Calculated properties

According to r2SCAN+U, double perovskite barium nickel tungstate(3 3 1) (remark: may be polar) has a surface energy of 1.22 J/m^2. Measurements on ScPd (Pm-3m) find a volume of 17.69 Å³/atom (diffraction). According to a learned potential, at 300 K with vibrations, on a structure that the potential relaxed and DFT didn't, CsCl-type ScPd has a mean atomic volume at T = 300 K from a machine-learned force field with lattice vibrations of 17.78 Å³/atom. At the r²SCAN level, ZnAlAsS in Pmm2 shows a rigidity modulus of 39 GPa and a Young's modulus of elasticity of 99 GPa. According to r2SCAN+DMFT at 600 K with a fixed double counting, paramagnetic, with an assumed rate for phonons, Fe₄CoSn in P4/mmm, No. 123 has a ρ(T = 600 K) calculated within DMFT of 126 micro-ohm cm and a thermopower S (DMFT, PM phase, 600 K) of 0.0 μV K⁻¹. At the r2SCAN+rVV10 level, ordered CdTe₀.₇₅Se₀.₂₅ in P4̄3m, No. 215 shows a ρ_calc of 5.74 g/cc, a formation energy ΔE_cp relative to the most competing phases of 11 meV atom⁻¹ and a cohesion energy of 2.50 eV/atom. According to HSE, dizinc stannate (Zn₂SnO₄) in R3̄, No. 148 has a cell volume per atom of 13.1 Å³/atom. According to HSE, LaMoO₄ in C2/c, No. 15 (remark: without scattering by spins) has an a-axis lattice thermal conductivity at 300 K (BTE, HSE06) of 2.29 W/(m K), a κ_L along b at 300 K (BTE, HSE06) of 1.96 W/(m K), a c-axis lattice thermal conductivity at 300 K from the Boltzmann transport equation with HSE06 of 2.58 W/(m K), a Tr(κ_L)/3 of the isotope-pure crystal at 300 K from the phonon Boltzmann equation with HSE06 of 2.30 W/(m K) and a κ_L along the highest-κ_L direction (BTE, HSE06, 300 K) of 2.65 W/(m K). At the r²SCAN level, Sr₃MnN₃ in P6₃/m, No. 176 shows a formation energy per atom of -0.88 eV/atom. At the r²SCAN level, PaTaO5 in Pbcm shows a calculated Kane energy E_P of the lowest direct interband transition of 0.01 eV. At the r2SCAN+rVV10 level, K₂GeP₂ in Ibam, No. 72 shows a lattice contribution to the thermal conductivity along a at 300 K (Boltzmann transport, r2SCAN functional) of 1.52 W/(m K), a b-axis lattice thermal conductivity at 300 K from the Boltzmann transport equation with r2SCAN of 1.29 W/(m K), a c-axis κ_lat at 300 K from first-principles Boltzmann transport (r²SCAN) of 3.28 W/(m K), a Λ at κ_cum/κ_L = 0.5 (r2SCAN phonon BTE, 300 K) of 17.6 nm, a κ_L (avg., isotopically pure, 300 K, r2SCAN-BTE) of 2.05 W/(m K) and a 4-phonon to total scattering rate ratio for heat-carrying modes (phonon BTE, r2SCAN, 300 K) of 11.9 %. At the r²SCAN level, Sc₂CdN in Cmcm, No. 63 shows a charge-current spin polarization P_j (majority spin positive) of 0.00 %, a min. plasma freq. over all directions of 1.33 eV, a largest plasma energy ħω_p along any direction of 3.86 eV, a product of bulk resistivity and electron mean free path of 22.1 10⁻¹⁶ Ω m², a minimum ρλ over the transport axes of 11.2 10⁻¹⁶ Ω m² and a resistivity times electron mean free path along the axis where the product is largest of 90.3 10⁻¹⁶ Ω m². At the r²SCAN level, Bi₂O₂(SO₃) in P1, No. 1 shows a cell volume per atom of 14.5 Å³/atom. According to r²SCAN, the (105) surface of PrNi2Sn2 in I4/mmm (no spin) has a work function φ of 3.70 eV. At the HSE level, CsZn4P3 in P4/mmm shows a calculated direct gap E_g^dir of 0.90 eV. According to r²SCAN, antiperovskite Ce₃AlN has a calculated band-gap energy of 0.00 eV. At the HSE level, PtTeIBr in P2₁/m, No. 11 shows a calculated band-gap energy of 0.27 eV. According to r2SCAN+rVV10, L12 CrPt₃ has a hyperbolic window width ΔE of 0.00 eV, a chroma C* of 6, a lightness in CIE L*a*b* colour space of 81, a CIE a* of 4, a CIELAB b* of -5 and a lowest plasma energy ħω_p over all polarisations of 6.38 eV. According to r²SCAN, CaZrGeO5 in P-1 has a ρ_calc of 4.43 g/cc, a formation energy ΔE_cp relative to the most competing phases of 10 meV atom⁻¹ and a cohesion energy of 6.21 eV/atom. At the r2SCAN+rVV10 level, CaLa₂Sb₂ in I4/mmm, No. 139 shows a calculated band-gap energy of 0.00 eV. At the r2SCAN+rVV10 level, NaLuTe₂ in R3̄m, No. 166 shows a rigidity modulus of 24 GPa and a Young's modulus of elasticity of 58 GPa. At the r2SCAN+rVV10, for the best-conducting or the mean polarisation level, HgNb₆Te₈ in P3̄, No. 147 (remark: above a zero of ε1 at 0.68 eV that is too damped to count) shows an energy of the first plasmon for the polarisation of highest conductivity or averaged over polarisations of 18.60 eV. According to a symmetry test for piezoelectricity, K2MnBr5 in Cmcm has a largest ratio of the squared effective piezoelectric coefficient e31,f to the absolute permittivity of 0.0 GPa, a hydrostatic piezoelectric charge coefficient of 0.0 pC/N, a max. piezoelectric shear coefficient d_shear of 0.0 pC/N and a maximum thickness-shear electromechanical coupling coefficient k² of 0.0 %. At the r2SCAN, at 300 K with vibrations level, Ti5CN4 in R-3m shows an equilibrium volume at 300 K (r2SCAN + phonons) of 9.71 Å³/atom. At the r2SCAN+rVV10 level, chalcopyrite magnesium silicon diphosphide shows a rigidity modulus of 37 GPa and a Young's modulus of elasticity of 96 GPa. According to r2SCAN+rVV10, BiScTeO₆ in P3̄1c, No. 163 has a lattice contribution to the thermal conductivity along a at 300 K (Boltzmann transport, r2SCAN functional) of 4.35 W/(m K), a b-axis lattice thermal conductivity at 300 K from the Boltzmann transport equation with r2SCAN of 4.35 W/(m K), a c-axis κ_lat at 300 K from first-principles Boltzmann transport (r²SCAN) of 3.93 W/(m K), a Λ at κ_cum/κ_L = 0.5 (r2SCAN phonon BTE, 300 K) of 18.5 nm, a κ_L (avg., isotopically pure, 300 K, r2SCAN-BTE) of 4.22 W/(m K) and a 4-phonon to total scattering rate ratio for heat-carrying modes (phonon BTE, r2SCAN, 300 K) of 7.1 %. At the r²SCAN level, tetradymite-type Sb₂Te₂Se shows a calculated Kane energy E_P of the lowest direct interband transition of 0.93 eV. According to r²SCAN, Zr₁₀Al₃Sb₃ in P6̄2m, No. 189 has a B_0 of 113 GPa. At the r²SCAN level, the (11-21) surface of V5Ge3 in P63/mcm shows a work function φ of 4.17 eV. According to r²SCAN, MnCuAl₂ in P4/mmm, No. 123 has a magnetization M of 0.00 μ_B/atom. At the PBE0 level, Sr₂Ga₆O₁₁ in Pnnm, No. 58 shows a calculated direct gap E_g^dir of 5.29 eV, a calculated electronic band gap E_g with SOC included of 5.24 eV, a ρ_calc of 5.21 g/cc and a formation energy ΔE_cp relative to the most competing phases of 14 meV atom⁻¹. At the r²SCAN level, Ag2SiO3 in Cmc21 shows a high-frequency dielectric constant ε_∞ (r2SCAN) of 4.30. At the GGA-PBEsol level, MnFe₆Ga₆ in Immm, No. 71 shows a ρ_calc of 7.86 g/cc, a formation energy ΔE_cp relative to the most competing phases of 25 meV atom⁻¹ and a Fermi-level density of states of 0.57 per eV per atom.